First-principles data

Compound, Symmetry, Case, Method, Result, expt.
Cs2Te3, Cmc2_1, -, HSE06 with spin-orbit coupling, difference between the direct and fundamental band gaps (HSE06+SOC) 0.00 eV; spin–orbit lowering of the HSE06 gap E_g 0.06 eV, -
Sc2SCl2, P-3m1, "wavelength: 633, thickness: 10", "PBEsol, for the best-conducting or the mean polarisation", lowest plasmon energy (best-conducting or mean polarization) 2.78 eV, -
KAsF6, F-43m, -, r2SCAN+rVV10, static ε_r 3, -
cinnabar-type HgTe, -, -, HSE06 hybrid DFT, computed bandgap 1.0 eV, HgTe (F-43m): band gap 0.0 eV (300 K)
RuP4, C2/m, -, r2SCAN meta-GGA, atomic volume 16 Å³ per atom, RuP4 (P-1): volume 15.44 Å³/atom (diffraction)
Y2O2(CN2), P-3m1, -, HSE06 hybrid DFT, computed minimum direct band gap 5.23 eV, -
PrScCl6, P-6, -, r2SCAN+rVV10, crystallographic density D_x 3.46 g/cm³; signed distance to the hull of all other phases (positive above) 127 meV per atom, -
Sr2ZnP2, Pmmn, -, HSE06 hybrid DFT, E_f -1.0 eV per atom, -
Ag2HgSnSe4, I-42m, -, r2SCAN+rVV10, net magnetic moment μ 0.0 μ_B/atom, -
CsInSnTe4, Ama2, temperature: 300, "Boltzmann equation in PET-MAD, on a structure that the potential relaxed and DFT didn't", "average lattice thermal conductivity at 300 K from the Boltzmann transport equation with a machine-learned potential 0.64 W/m-K; largest principal value of the lattice thermal conductivity tensor at 300 K (machine learning interatomic potential, phonon BTE) 1.26 W/m-K; smallest principal value of the MLIP-based BTE lattice thermal conductivity tensor at 300 K 0.28 W/m-K; κ_L anisotropy (max/min) at 300 K from the phonon BTE with an ML potential 4.45; mean phonon thermal conductivity κ_ph at 300 K for isotopically pure material (Boltzmann transport, machine-learned force field) 0.64 W/m-K; mean ratio of phonon linewidth to phonon frequency at 300 K from the Boltzmann equation with MLIP force constants 3.2 %", -
CuAlSbI, Pmm2, -, HSE06 hybrid DFT, net magnetic moment μ 0.0 μ_B/atom, -
NaOH·2H2O, Pmm2, -, r2SCAN+rVV10, atomic volume 8 Å³ per atom, -
ScRu2Al, Fm-3m, -, r2SCAN meta-GGA, E_f -0.6 eV per atom, -
KLaSe2, R-3m, -, r2SCAN+rVV10, E_f -2.1 eV per atom, -
K4Au2O, I4/mmm, -, "r2SCAN, Reuss's bound at 300 K", bulk modulus in the Reuss approximation at T = 300 K from the r2SCAN meta-GGA 14 GPa, -
rucklidgeite (PbBi2Te4), R-3m, -, optB86b-vdW, crystallographic density D_x 7.85 g/cm³; signed distance to the hull of all other phases (positive above) -9 meV per atom, density 7.92 g/cm³ (trigonal)
PdZrSe2S2, R-3m, nonmagnetic calculation, r2SCAN+rVV10, atomic volume 23 Å³ per atom, -
PdSBr2, P-1, -, HSE06+D3, net magnetic moment μ 0.0 μ_B/atom, -
Li2Th5As2O8, I4/mmm, -, r2SCAN meta-GGA, atomic volume 16 Å³ per atom, -
NaMg2InS4, Cmmm, -, r2SCAN meta-GGA, average electron effective mass 0.42 m_0, -
Ra2YNbO6, Fm-3m, temperature: 300, r2SCAN meta-GGA, "largest principal value of the r2SCAN BTE lattice thermal conductivity tensor at 300 K 4.88 W/m-K; mean κ_lat at 300 K with no phonon–isotope scattering (r2SCAN phonon BTE) 4.88 W/m-K; Γ_4ph/Γ_total of heat-carrying phonons at 300 K (r2SCAN, BTE) 11 %; Λ_50 at 300 K (phonon BTE, r2SCAN) 26.2 nm", -
CsBaLuF6, R3, -, r2SCAN meta-GGA, atomic volume 23 Å³ per atom, -
Re4Tc, Cmcm, -, r2SCAN meta-GGA, crystallographic density D_x 19.17 g/cm³; signed distance to the hull of all other phases (positive above) 2 meV per atom; cohesive energy 7.29 eV per atom; density of states at the Fermi level 0.75 per eV per atom, -
Ti4NbTc, C2/m, -, r2SCAN meta-GGA, computed bandgap 0.0 eV, -